Simulation summary

Calculations on a neutral S vacancy defect in a sheet of ordered InSe₀.₅S₀.₅ (36-atom cell) with PBE+D3 yield a calculated largest eigenvalue gap in the neighborhood of the Fermi level of 0.970 eV and a calculated electronic gap between occupied and empty levels of 0.970 eV.

When Rh2O3 (R-3c) is measured, the band gap is 1.4 eV (I). With PBE, we obtain for α-Rh₂O₃ a calculated largest eigenvalue gap in the neighborhood of the Fermi level of 0.572 eV and a calculated electronic gap between occupied and empty levels of 0.572 eV.

Calculations on a substitutional Mo impurity at the Ta site (site 1 of 3) in NbTa₃N₄O₄ [Cm] (1 in 12) with HSE06@PBE (remark: doubtful) yield a calculated largest eigenvalue gap in the neighborhood of the Fermi level of 1.529 eV.

Calculations on a substitutional P impurity at the S site (site 4 of 4) in Zn₃Cd₂S₄Se [Cm] (1 in 12) with PBE yield a calculated largest eigenvalue gap in the neighborhood of the Fermi level of 1.025 eV and a calculated electronic gap between occupied and empty levels of 0.000 eV.

With HSE06, we obtain for ordered Zr₀.₅Ti₀.₅S₂ [P2₁/m] a calculated largest eigenvalue gap in the neighborhood of the Fermi level of 1.321 eV and a calculated electronic gap between occupied and empty levels of 1.321 eV.

With PBEsol, we obtain for a neutral H interstitial in MgZnSe2 [R-3m] (28-atom cell) a calculated largest eigenvalue gap in the neighborhood of the Fermi level of 0.397 eV and a calculated electronic gap between occupied and empty levels of 0.000 eV.

Calculations on a neutral native Si interstitial in ordered Sn₀.₂₅Si₀.₇₅O₂ [C2] (24-atom cell) with SCAN yield a calculated largest eigenvalue gap in the neighborhood of the Fermi level of 2.209 eV and a calculated electronic gap between occupied and empty levels of 2.209 eV.

Measurements on SrTiO3 (Pm-3m) find a band gap of 3.2 eV (cubic perovskite). With r2SCAN, we obtain for cubic SrTiO3 [Pm-3m] a calculated largest eigenvalue gap in the neighborhood of the Fermi level of 2.221 eV and a calculated electronic gap between occupied and empty levels of 2.221 eV.

Experiment gives Zn2MgO3 (alloy, P63mc) a band gap of 3.99 eV (film, optical transmission). With PBE, we obtain for a substitutional Y impurity at the Mg site in Zn₂MgO₃ [P3m1] (under +0.75% of biaxial strain in the (0001) plane ({111} on the underlying cubic axes), 1 in 4) a calculated largest eigenvalue gap in the neighborhood of the Fermi level of 1.032 eV and a calculated electronic gap between occupied and empty levels of 0.000 eV.

Calculations on ordered GaTe₀.₇₅S₀.₂₅ [P3m1] with HSE06@PBE yield a calculated largest eigenvalue gap in the neighborhood of the Fermi level of 0.684 eV and a calculated electronic gap between occupied and empty levels of 0.684 eV.

With HSE06@PBE, we obtain for beta-K2CO3 [C2/c] a calculated largest eigenvalue gap in the neighborhood of the Fermi level of 5.848 eV and a calculated electronic gap between occupied and empty levels of 5.848 eV.

Calculations on ordered AlP₀.₅As₀.₅ [Cm] (under -3.6% of biaxial strain in the (11-20) plane ({110} on the underlying cubic axes)) with SCAN yield a calculated largest eigenvalue gap in the neighborhood of the Fermi level of 1.082 eV and a calculated electronic gap between occupied and empty levels of 1.082 eV.